Simulation summary

When CuGeTe [Pmn21, orthorhombic] is calculated with GGA-PBEsol, the minimum optical phonon frequency ω_min at the Γ point (imaginary modes negative) is 61.35 1/cm, the dimensionless electron–phonon coupling λ_el-ph is 0.708 and the electron mean free path at room temperature is 4.750 nm.
In experiments on unstrained In2S3 (I41/amd), the band gap is 2.12 eV (powder, optical characterisation). We ran HSE06 on In2S3 [R-3c, rhombohedral] (+4.5% shear, axes [0001] and [1-100]) and found that its calculated band-gap energy is 1.46 eV.